Simulation summary

| Formula | Symmetry | Case | Method | Remark | top zone-centre optical mode [cm⁻¹] | observed |
|---|---|---|---|---|---|---|
| niobium rhodium tin antimonide (Nb4Rh4Sn3Sb) | P-43m | - | PET-OMat-S (machine-learned potential) | without LO-TO splitting | 225 | - |
| Zr4TiZn | P4/mmm | - | DFT-PBEsol | without LO-TO splitting | 226 | - |
| scandium tin telluride (Sc3SnTe2) | Immm | - | DFT-PBEsol | without LO-TO splitting | 222 | - |
| Ti3Co2Cu3 | P-62m | - | PET-OMat-S (machine-learned potential) | without LO-TO splitting | 267 | - |
| TiSn2S4Se2 | P-3m1 | - | r2SCAN+rVV10 | without LO-TO splitting | 348 | - |
| 4H-SiC | P63mc | at 7.5 GPa | DFT-PBEsol | without LO-TO splitting | 942 | SiC (3-layer polytype, F-43m) at ambient pressure: highest zone-centre phonon 795 cm⁻¹ (Raman) |
| Heusler TiNi2Ga | Fm-3m | - | PET-OMAD-S (machine-learned potential) | without LO-TO splitting | 250 | - |
| intermetallic TaW3Mo4 | Pmmm | - | EAM (force field) | without LO-TO splitting | 263 | - |
| A15 V3Ga | - | - | DFT (r2SCAN) | without LO-TO splitting | 265 | - |
| HgCu2S2Te | P3m1 | - | PET-MAD-S 1.6 (machine-learned potential) | without LO-TO splitting | 339 | - |
| Al4PAsSb2 | R3m | +1.2% shear strain between [1-100] and [11-20] | hybrid DFT (HSE06) | without LO-TO splitting | 428 | - |
| cubic perovskite BaMoO3 | Pm-3m | +1% uniaxial strain along [001] | DFT (r2SCAN) | without LO-TO splitting | 539 | - |
| Sc2InAl2N5 | R3m | - | SevenNet-0+D3(BJ) (machine-learned potential) | without LO-TO splitting | 721 | - |
| Cd2Zn3S2Te3 | R3m | - | DFT-PBEsol | without LO-TO splitting | 311 | - |
| Sr4SSe3 | P4/mmm | - | DFT-PBEsol | without LO-TO splitting | 221 | - |
| barium nitride (Ba3N2) | R-3c | - | DFT (r2SCAN) | without LO-TO splitting | 352 | - |
| Rb2AuBr | Fm-3m | - | PET-MAD-S 1.6 (machine-learned potential) | without LO-TO splitting | 74 | - |
| ZrFe4Au | F-43m | - | DFT-PBEsol | without LO-TO splitting | 319 | - |
| Au5In | P-62m | - | DFT-PBEsol | without LO-TO splitting | 151 | - |
| intermetallic ZrTiV4 | F-43m | - | DFT-PBEsol | without LO-TO splitting | 292 | - |
| Cd3ZnSeTe3 | R3m | -1.5% biaxial strain in the (10-10) plane | hybrid DFT (HSE06) | without LO-TO splitting | 217 | - |
| potassium zinc telluride (K2ZnTe2) | Ibam | - | PET-OMAD-S (machine-learned potential) | without LO-TO splitting | 190 | - |
| SrCaLa4In2N2 | I4/mmm | - | hybrid DFT (HSE06) | without LO-TO splitting | 378 | - |
| PtSi | P4/nmm | - | DFT (r2SCAN) | without LO-TO splitting | 394 | - |
| cadmium mercury zinc selenide (Cd2HgZnSe4) | Cm | +1.6% biaxial strain in the (001) plane | PET-OMat-S (machine-learned potential) | without LO-TO splitting | 186 | - |
| NiIn2 | Fm-3m | +2% biaxial strain in the (001) plane | DFT-PBEsol | without LO-TO splitting | 172 | - |
| Ca2TeF2 | I4/mmm | - | DFT-PBEsol | without LO-TO splitting | 321 | - |
| HgCd4STe4 | R3m | -0.8% biaxial strain in the (0001) plane | Stillinger-Weber (force field) | without LO-TO splitting | 335 | - |
| TaCuAl2 | P4/mmm | - | DFT-PBEsol | without LO-TO splitting | 373 | - |
| ZrP2O6F2 | P-3m1 | +1% biaxial strain in the (0001) plane | SevenNet-0+D3(BJ) (machine-learned potential) | without LO-TO splitting | 1075 | - |
| InSbS3 | Cmc2_1 | -2.4% uniaxial strain along [010] | r2SCAN+D3(BJ) | without LO-TO splitting | 318 | - |
| alpha-SeO2 | - | -3% biaxial strain in the (001) plane | DFT (LDA) | without LO-TO splitting | 876 | - |